compound	symmetry	case	theory	result	lab value
Ba₂MnBi₂	Ibam	-	DFT-r2SCAN	mean atomic volume 39 Å³/atom	-
Ni₃ZnB	Pm-3m	-	DFT-r2SCAN	net magnetization 0.0 μ_B/atom	-
Li₉BeGe₂	P6/mmm	-	DFT-r2SCAN	mass per unit volume 2.05 g cm⁻³; energy relative to the most stable decomposition products 72 meV atom⁻¹; cohesive energy per atom 2.36 eV per atom; total DOS at the Fermi energy 0.19 per eV per atom	-
ScRh₃B	P4/m	-	DFT-PBEsol	mean atomic volume 13 Å³/atom	ScRh3B (Pm-3m): volume 13.56 Å³/atom (diffraction)
Na₂AgFeCl₆	P2₁/c	-	r²SCAN+U+rVV10	E_form -1.4 eV per atom	-
KRu₂Si₂	I4/mmm	-	DFT-PBE	E_form -0.2 eV per atom	-
RbTl₄Br₅	R-3m	-	r²SCAN+rVV10	computed band gap 2.8 eV	-
La₂GaAlO₆	P2₁/c	-	DFT-HSE06	computed band gap 5.5 eV	-
Mn₄O₇	R-3	-	r²SCAN+U	net magnetization 0.0 μ_B/atom	-
AgVCl₃	P6₃/mmc	-	r²SCAN+U+rVV10	mass per unit volume 4.01 g cm⁻³; energy relative to the most stable decomposition products 234 meV atom⁻¹	-
GeSe	Cmcm	-	r²SCAN+rVV10	E_form -0.2 eV per atom	GeSe (Pnma): formation enthalpy -50.3 kJ/mol, or -0.261 eV/atom (298.15 K, fluorine combustion calorimetry)
TlAuSe₂	Pmmm	-	DFT-r2SCAN	E_form -0.2 eV per atom	-
Zr₂Tl₃C	P6₃/mmc	no spin	DFT-r2SCAN	mass per unit volume 10.00 g cm⁻³; cohesive energy per atom 4.58 eV per atom; total DOS at the Fermi energy 0.64 per eV per atom	-
BaCd(SO₄)₂	P321	-	DFT-r2SCAN	mass per unit volume 4.18 g cm⁻³; energy relative to the most stable decomposition products 24 meV atom⁻¹; cohesive energy per atom 4.61 eV per atom	-
CsAuO₂	Pnma	-	r²SCAN+rVV10	mass per unit volume 6.18 g cm⁻³; cohesive energy per atom 3.44 eV per atom	-
MnCr₃V₃O₇(OH)₇	P1	-	r²SCAN+U+rVV10	mass per unit volume 3.92 g cm⁻³; energy relative to the most stable decomposition products 37 meV atom⁻¹	-
NH4Cu2F5	Cc	-	DFT-HSE06	computed smallest valence-to-conduction band separation at the same k-point 4.72 eV; mass per unit volume 3.18 g cm⁻³	-
ε-Bi₂O₃	Pccn	-	r²SCAN+rVV10	net magnetization 0.0 μ_B/atom	-
Li₂MnF₅	C2/c	-	r²SCAN+rVV10	mass per unit volume 3.31 g cm⁻³; energy relative to the most stable decomposition products 2 meV atom⁻¹; cohesive energy per atom 4.45 eV per atom	-
double perovskite NaCa₂IO₆	-	-	DFT-r2SCAN	mass per unit volume 4.27 g cm⁻³; cohesive energy per atom 4.34 eV per atom	-
TlPO2F2	P-1	-	rev-vdW-DF2	mass per unit volume 4.85 g cm⁻³; energy relative to the most stable decomposition products 0 meV atom⁻¹	-
EuRu₂Si₂	I4/mmm	-	DFT-r2SCAN	mean atomic volume 17 Å³/atom	-
Eu₂O₂Se	P-3m1	-	DFT-PBEsol	f-electron excitation energy to the unoccupied bands in the Hubbard-I approximation 7.9 eV	-
Na₂MnGeO₄	Pc	-	r²SCAN+rVV10	mean atomic volume 14 Å³/atom	-
MgCrAs₂	P-3m1	-	DFT-r2SCAN	net magnetization 0.6 μ_B/atom	-
CuO	Cccm	-	DFT-r2SCAN	Js 0.00 T	-
Sr₂MnVO₆	Fm-3m	-	PBE+U	net magnetization 0.0 μ_B/atom	-
PuFe₄P₁₂	Im-3	-	DFT-r2SCAN	mass per unit volume 5.99 g cm⁻³; cohesive energy per atom 4.24 eV per atom; total DOS at the Fermi energy 0.074 per eV per atom	-
BaH(NH2)	C2/m	-	DFT-r2SCAN	mass per unit volume 3.33 g cm⁻³; energy relative to the most stable decomposition products 34 meV atom⁻¹; cohesive energy per atom 3.36 eV per atom	-
Sr₂MgOsO₆	I4/m	-	DFT-r2SCAN	largest atomic magnetic moment 0.90 μB; Js 0.19 T; magnitude of the spin polarisation P at the Fermi energy 100 %; energy by which FM order is favored over the best competing order 32 meV per magnetic atom	-
Y₂MnCrO₆	P2₁/c	-	r²SCAN+U	mass per unit volume 5.68 g cm⁻³; energy relative to the most stable decomposition products 9 meV atom⁻¹	-
CsRb2HfF7	P4/mbm	compare: mixture	PBEsol against the same mixture	energy above the competing phase assemblage at the GGA-PBEsol level 20 meV atom⁻¹	-